Simulation summary

According to HSE03, niobium diphosphide (No. 12) ((001) biaxial strain, ε = +3%) has a volume of 16 Å³/atom.
According to SevenNet-0 (machine-learned potential), Ge1 Ni3 Pd1 Si3 (No. 146) has a volume of 13 Å³/atom.
At the r²SCAN+D3(BJ) level, C<sub>22</sub>H<sub>12</sub>O<sub>4</sub> (No. 2) shows a volume of 10 Å³/atom.
At the MACE-MPA-0 (machine-learned potential) level, Ir3 Ni1 Si2 (No. 72) shows a volume of 15 Å³/atom.
According to PET-OMat-S (machine-learned potential), Ir1 Ni5 Ta1 Ti1 (No. 25) ((010) biaxial strain, ε = -1%) has a volume of 12 Å³/atom.
At the hybrid DFT (HSE06) level, Fr2 H4 Ni1 (No. 139) (pressurized to 1.5 GPa) shows a volume of 22 Å³/atom.
At the DFT (PBEsol) level, hexagonal trinickel nitride (uniaxial strain ε = -0.5% along [1-100]) shows a volume of 9 Å³/atom.
At the HSE06+D3(BJ) level, VSn4S6Se4 (P3m1) shows a volume of 22 Å³/atom.
At the DFT-LDA level, Hg3ZnS2Se2 (P3m1) (+1% uniaxial strain along [1-100]) shows a volume of 25 Å³/atom.
At the DFT (r2SCAN) level, C1 Ge4 Sn1 (No. 8) (uniaxial strain ε = -1% along [001]) shows a volume of 20 Å³/atom.
At the TPSS level, Al4 Ge1 Ru6 Si1 (No. 12) (uniaxial strain ε = +1% along [100]) shows a volume of 13 Å³/atom.
At the DFT (r2SCAN) level, Nb1 Pt1 Si1 (No. 74) shows a volume of 15 Å³/atom. Experiment gives Nb1 Pt1 Si1 (Pnma) a volume of 15.00 Å³/atom (diffraction).
According to GAM, Mo1 Si1 Zr1 (No. 62) ((100) biaxial strain, ε = +2%) has a volume of 17 Å³/atom.
At the HSE12s level, As1 P3 Pd2 Sr1 (No. 44) ((010) biaxial strain, ε = -0.8%) shows a volume of 20 Å³/atom.
According to DFT (PBEsol), cadmium tin diarsenide (No. 40) has a volume of 28 Å³/atom.
At the WC level, NaCl-type stannous selenide ((111) biaxial strain, ε = +1.5%) shows a volume of 27 Å³/atom. When unstrained SnSe (Fm-3m) is measured, the volume is 27.27 Å³/atom (diffraction).
According to rVV10, S8 Sn1 V1 W2 (No. 44) has a volume of 20 Å³/atom.
According to DFT (r2SCAN), tetragonal molybdenum monoboride has a volume of 10 Å³/atom. In the lab, it shows a volume of 10.23 Å³/atom (diffraction).
According to MS-PBEl, Co1 Li5 O2 Se1 (No. 123) has a volume of 13 Å³/atom.
At the DFT (PBEsol) level, MgHf2N (C2/m) (remark: doubtful: it relaxed to a cell whose proportions differ from the given one's by over 8%) shows a volume of 17 Å³/atom.
At the MACE-MPA-0 (machine-learned potential) level, Au1 Ba2 N1 (No. 160) shows a volume of 29 Å³/atom.
According to DFT (PBEsol), Al2 Cd1 Cu4 Te8 Zn1 (No. 38) has a volume of 27 Å³/atom.
At the hybrid DFT (HSE06) level, Ba2BiTaO6 (R-3) (at 2 GPa) shows a volume of 15 Å³/atom.
According to PET-OMat-S (machine-learned potential), Cr6InSi (Pm-3) (+1% biaxial strain in the (001) plane) has a volume of 13 Å³/atom.